DFT results

Q: What does SevenNet-0 (machine-learned potential) give for a sheet of MoReS4 [Pm] (1 layer) (remark: doubtful: it includes the strain energy of another functional's geometry)?
A: The formation energy from the elements is -0.7 eV per atom.

Task: estimate the PBEsol result for the (001) surface of PbF2 [P212121] (4.0 Å film).
Answer: calculated direct band gap 5.220 eV
Measurements on bulk PbF2 (Fm-3m) find a band gap of 5.84 eV (298 K, reflectance).

Q: What does PBEsol give for the (010) surface of Ni2GaAs [Pmc21] (11.4 Å film)?
A: The γ_surf is 1.6 J m-2.

Q: What does PBE0@PBE give for the In4AlP2As3(100) surface [C2] (d_slab = 18.7 Å)?
A: The calculated direct band gap is 2.114 eV.

Task: estimate the PBE result for a neutral Sn vacancy (site 1 of 2) in Sn3GeO8 [Cmmm] (24-atom cell).
Answer: net μ_spin per cell 3.995 μ_B and largest local spin magnetic moment μ_spin 0.595 μ_B

Task: estimate the LDA result for W2S5O [I4/mmm].
Answer: K_0 131 GPa

Q: What does rev-vdW-DF2 give for a 2D sheet of HfTiSe2Te2 [Pm] (1L)?
A: The formation energy from the elements is -0.9 eV per atom.

Q: What does PBE+D3(BJ) give for a Se-on-Cl substitution (site 4 of 4) in hafnium titanium chloride (HfTiCl8) [P2] (1-in-24 replacement)?
A: The energy of substitution is 2.6 eV.

Q: What does AM05 give for a (110) film of InP (about 10 Å thick, with N for the outermost P)?
A: The CBM depth below vacuum is 4.5 eV.

Q: What does PBE+D3(BJ) give for a P-on-Se substitution (next to 2 Hf and 1 Pt) in HfPtS2Se2 [Pm] (1-in-8 replacement)?
A: The energy of substitution is 1.7 eV.

Q: What does PBEsol give for a Sc-on-Y substitution (18-fold site) in yttrium nickel boride (YNi4B) [P6/mmm] (doped with 25% scandium)?
A: The density of electronic states g(E) within roughly 0.4 eV on either side of the Fermi level is 0.553 states/eV per atom.

Task: estimate the PBE+D3 result for ε-InSe [P-6m2].
Answer: calculated direct band gap 0.310 eV
Measurements on it find a band gap of 1.31 eV (4 K, near-band-edge photoluminescence peak).

Q: What does r²SCAN give for rutile VO2?
A: The density of electronic states g(E) within roughly 0.2 eV on either side of the Fermi level is 0.436 states/eV per atom, the DOS spin polarization near E_F is 100 % and the largest local spin magnetic moment μ_spin is 1.107 μ_B.

Q: What does PBE give for rutile-type IrO2?
A: The volume is 11 Å³ per atom.
In experiments on IrO2 (P42/mnm), the volume is 10.68 Å³/atom (diffraction).

Q: What does PBEsol give for a neutral Sn-on-Cd antisite in In2CdSnO4 [Pmm2] (32-atom cell)?
A: The average outward displacement of the defect's nearest neighbors is -0.208 angstrom and the displacement d_max of the most displaced host atom is 0.352 angstrom.

Task: estimate the vdW-DF result for a neutral B interstitial in 6R-TaS2 [R3m] (24-atom cell, S-rich) (remark: doubtful: it includes the strain energy of another functional's geometry).
Answer: formation energy 1.2 eV

Q: What does PBE+D3(BJ) give for the rocksalt LaAs(001) surface (d_slab = 9.3 Å)?
A: The electron work function is 3.5 eV.

Task: estimate the revPBE result for Zr2Mo2S7Br [Pm] (pair in the close arrangement) (remark: doubtful).
Answer: density of electronic states g(E) within roughly 0.4 eV on either side of the Fermi level 0.326 states/eV per atom

Task: estimate the LDA result for the Sr2CuO2Br2(100) surface [I4/mmm] (d_slab = 10.0 Å).
Answer: electron work function 4.0 eV

Task: estimate the PBE result for Li2Ga2TaVS8 [C2/m].
Answer: calculated band gap E_g 0.0 eV

Q: What does LDA give for the (010) surface of Pb5SSe2Te2 [R3m] (6.6 Å film)?
A: The CBM depth below vacuum is 4.3 eV.

Q: What does PBEsol give for Hf2GeSiO8 [I-4]?
A: The lattice parameter along the a axis is 4.788 angstrom and the c lattice constant is 10.44 angstrom.

Task: estimate the PBE result for As substituting for Si in Ta4C3Si [P63/mmc] (25% As).
Answer: density of electronic states g(E) within roughly 0.4 eV on either side of the Fermi level 0.352 states/eV per atom

Q: What does HSE06@PBE give for the (10-10) surface of wurtzite GaN [P63mc] (8.3 Å film)?
A: The CBM depth below vacuum is 3.7 eV.
Measurements on it find an electron affinity of 4.06 eV ((10-10) face, scanning tunnelling spectroscopy in vacuum).

Q: What does PBE+U give for barium strontium copper oxide (BaSrCu4O4) [I-4m2]?
A: The calculated band gap E_g is 2.3 eV.

Task: estimate the r²SCAN+rVV10 result for a sheet of BiSbTe3 [R3m] (3 layers) (remark: doubtful).
Answer: CBM depth below vacuum 4.3 eV

Task: estimate the PBEsol result for the (100) surface of orthorhombic NiGe [Pnma] (10.8 Å film) (remark: doubtful: it includes the strain energy of another functional's geometry).
Answer: γ_surf 2.1 J m-2

Task: estimate the SevenNet-l3i5 (machine-learned potential) result for orthorhombic CaTiO3 [Pnma].
Answer: formation energy from the elements -3.1 eV per atom
Experimentally, CaTiO3 (Pnma) has a formation enthalpy of -1660.6 kJ/mol, or -3.4422 eV/atom (298 K).

Q: What does PBEsol give for the hcp Zn(0001) surface [P63/mmc] (d_slab = 4.9 Å)?
A: The density of electronic states g(E) within roughly 0.2 eV on either side of the Fermi level is 0.289 states/eV per atom.

Q: What does PBE0@PBE give for the K3Cl2Br(001) surface [Immm] (d_slab = 13.8 Å)?
A: The valence band maximum below the vacuum level is 7.1 eV.

Q: What does PBE give for the (100) surface of In2BP2As [I-4m2] (5.7 Å film)?
A: The density of electronic states g(E) within roughly 0.2 eV on either side of the Fermi level is 0.167 states/eV per atom.

Task: estimate the PBE result for a neutral vacant O site (site 5 of 5) in barium titanium oxide (BaTiO3) [C2221] (calculated in a cell of 30 atoms) (remark: doubtful: the moment doesn't fit the electron count, so bands are partly filled on this k-mesh).
Answer: net μ_spin per cell 1.437 μ_B and largest local spin magnetic moment μ_spin 0.232 μ_B